Computed values

Compound & Symmetry & Case & lab value & Theory & Remark & Result \\
\hline
YAu2Al4Si & #129 & Cu atom occupying an Au lattice site (Cu_Au) (5-fold site), 1 in 8 & - & PET-OMAD-S (machine-learned potential) & - & substitution energy 0.79 eV \\
TiNbSi4 & #12 & (100) facet, 6.8 Å film & - & HSE06 hybrid DFT & - & density of states within about 0.2 eV of the Fermi energy 0.402 states/eV per atom \\
Zr5InPb3 & #193 & Na atom occupying a Zr lattice site (Na_Zr) (7-fold site), 1 in 20 & - & r2SCAN meta-GGA & - & density of states within about 0.4 eV of the Fermi energy 0.666 states/eV per atom \\
BaSr2Ga2Si2 & - & slab model of the (010) surface, about 12 Å thick (on the ordered crystal's own axes), with Na for the outermost Ba & - & DFT (PBEsol) & - & density of states within about 0.2 eV of the Fermi energy 0.476 states/eV per atom \\
KIBr2 & #166 & neutral Br vacancy (V_Br), 28-atom cell & - & HSE06 hybrid DFT & - & calculated gap between the highest occupied and lowest unoccupied levels 1.708 eV; total spin magnetic moment of the cell 1 Bohr magnetons; largest atomic spin magnetic moment 0.480 Bohr magnetons \\
CsPbCO3F & #187 & - & a = 5.389, c = 5.107 Å & HSE06 hybrid DFT & - & lattice parameter a 5.442 Å; length of lattice vector c 5.005 Å \\
InAu2Sb & #59 & - & - & DFT (PBEsol) & - & density of states within about 0.2 eV of the Fermi energy 0.321 states/eV per atom \\
Cd4HgZn3Se8 & #156 & As atom occupying a Se lattice site (As_Se) (site 4 of 8), 1 in 24 & - & DFT-LDA & doubtful: it includes the strain energy of another functional's geometry & substitution energy 1.92 eV \\
Ba5O4 & I4/m & (101) surface, 9.3 Å film & - & DFT (PBEsol) & - & E_vac − EF 2.34 eV \\
IrRhZnSi & F-43m & - & - & PET-MAD-S 1.6 (machine-learned potential) & - & bulk modulus B 227 GPa \\
ordered Sn0.1Ge0.1Si0.8 & #1 & neutral antisite Ge on the Si sublattice (Ge_Si) (site 6 of 8), 30-atom cell & - & HSEsol & - & calculated largest gap near EF 0.793 eV; calculated gap between the highest occupied and lowest unoccupied levels 0.793 eV \\
Mg4La2PdAu & #38 & neutral N interstitial (N_i), 32-atom cell, from the pure elements & - & HSE06 hybrid DFT & doubtful: it includes the strain energy of another functional's geometry & E_f -1.17 eV \\
CaZrO3 & R3c & (11-20) surface, 8.4 Å film & - & r2SCAN meta-GGA & - & average nearest-neighbor distance 2.084 Å; film thickness (nucleus to nucleus) 7.453 Å; shortest interatomic distance d_min 1.940 Å \\
La2Pt6Pd2P & #8 & neutral La self-interstitial (La_i), 33-atom cell, from the pure elements & - & r2SCAN meta-GGA & doubtful: the cell, or its vacuum, may be too small for this result & E_f 1.69 eV \\
Sn3GeSSe7 & #156 & neutral Se vacancy (V_Se) (site 3 of 7), 48-atom cell & - & HSE06+D3(BJ) & - & calculated largest gap near EF 0.560 eV; calculated gap between the highest occupied and lowest unoccupied levels 0.000 eV \\
Fe2Ni5 & R-3m & - & - & vdW-DF-C09 & - & density of states within about 0.4 eV of the Fermi energy 1.275 states/eV per atom; spin polarization near EF -43.18 %; largest atomic spin magnetic moment 2.367 Bohr magnetons \\
ordered ZrSe1.5Te0.5 & #12 & 2D form, 1 layer & - & r²SCAN+D3(BJ) & - & valence band maximum below the vacuum level 5.32 eV \\
CdHgO2 & R-3m & (11-20) surface, 7.0 Å film & - & HSE06 hybrid DFT & - & average nearest-neighbor distance 2.036 Å; film thickness (nucleus to nucleus) 5.442 Å; shortest interatomic distance d_min 1.973 Å \\
USbTe & #129 & - & ordered moment = 1.93 μB (tetragonal P4/nmm, single crystal, for U, magnetization) & r2SCAN meta-GGA & - & density of states within about 0.2 eV of the Fermi energy 0.728 states/eV per atom; spin polarization near EF 73.33 %; largest atomic spin magnetic moment 2.570 Bohr magnetons \\
barium azide & #11 & As atom occupying a N lattice site (As_N) (site 5 of 6), 1 in 48 & - & r2SCAN meta-GGA & - & calculated largest gap near EF 3.109 eV; calculated gap between the highest occupied and lowest unoccupied levels 3.109 eV \\
Ti7VC4 & #160 & - & - & PET-OMat-S (machine-learned potential) & - & bulk modulus B 140 GPa \\
SrAuAs & #187 & (11-20) facet, 8.8 Å film & - & HSE12s & doubtful: this k-mesh is coarse for a metal & CBM depth below vacuum 3.23 eV \\
Ti4MoBi & #12 & (010) facet, 6.8 Å film & - & r2SCAN meta-GGA & - & E_vac − EF 3.42 eV \\
GeSbTe3 & #11 & 2D form, 2 layers & - & HSE06 hybrid DFT & - & calculated bandgap energy 0.00 eV \\